Ruddlesden–Popper SrDy2Al2O7: calculated and measured properties

Poisson's ratio
- calculated, r²SCAN: 0.24
- experiment: 0.257 (polycrystal, sound velocity)

Debye temperature
- calculated, r²SCAN: 605 K
- experiment: 585 K (polycrystal, 96.2% dense, from elastic constants, ultrasonic sound velocities)

Bulk modulus
- calculated, r²SCAN: 193 GPa
- experiment: 188 GPa (polycrystal, sound velocity)